Computed values

Crystal; Space group; Case; Method; Remark; Result; measured
GeSi₁₃; #160; V_Si⁰ (site 9 of 13), 42 atoms/cell; DFT-PBE; doubtful; "net spin moment of the cell 0.117 μB; largest spin moment on one atom 0.013 μB"; -
HfZr2N3; P-3m1; (10-10) surface, 11.1 Å film; DFT-PBEsol; -; work function 3.8 eV; -
β-Ga₂O₃; -; (100) facet, film 17.9 angstroms in thickness; DFT-PBEsol; -; electron affinity 4.9 eV; electron affinity 4 eV (single crystal, (100) face, photoemission spectroscopy)
SrBaF₂Cl₂; #74; (110) facet, film 6.5 angstroms in thickness; DFT-PBE; -; ionization potential 6.5 eV; -
FeOCl-type TiNI; -; -; PBE+D3(BJ); -; volume 20 Å³ per atom; volume 20.68 Å³/atom (diffraction)
HgZnTe2; P3m1; (11-20) surface, 6.7 Å film; DFT-PBEsol; -; surface energy 0.2 J/m²; -
EuO; #225; V_Eu⁰, 32 atoms/cell; DFT-PBEsol; -; "mean outward shift of the defect site's first shell of neighbours 0.147 Å; largest shift of a host atom 0.147 Å"; -
CdTl₂GeTe₄; #121; -; DFT-PBEsol; -; "lattice constant a 8.324 Å; lattice constant c 6.993 Å"; a = 8.383 Å
TaAgO₃; #167; (112̄0) facet, film 5.5 angstroms in thickness; DFT-PBEsol; -; "mean distance to the nearest neighbour 1.951 Å; distance between the film's outermost nuclei 4.823 Å; shortest distance between two atoms 1.832 Å"; -
Li₂O; #225; (111) facet, film 13.4 angstroms in thickness; HSE06@PBE; -; theoretical band gap 4.3 eV; bulk Li2O (Fm-3m): band gap 8.0 eV (single crystal)
Cu₄Pt; #166; -; MEAM (force field); without LO-TO splitting; highest zone-center phonon frequency 210 cm⁻¹; -
AgTeSe₂; #139; -; DFT-PBEsol; -; formation energy 0.0 eV per atom; -
CuAuLa₂Se₄; #28; -; hybrid DFT (HSE06); -; theoretical band gap 1.7 eV; -
CuAu-ordered AlGaAs₂; -; V_As⁰, 32-atom cell, chemical potentials of the pure elements; PET-OMat-S+D3(BJ) (machine-learned potential); -; formation energy 3.4 eV; -
ZnAl2; P-3m1; Ga substituting for Al, under -3% of biaxial strain in the (0001) plane ({111} on the underlying cubic axes), 12.5% Ga; DFT-PBE; -; density of states within about 0.4 eV of the Fermi level 0.321 states/eV per atom; -
In₂GaBAlSb₅; #5; -; DFT (r2SCAN); -; formation energy 0.0 eV per atom; -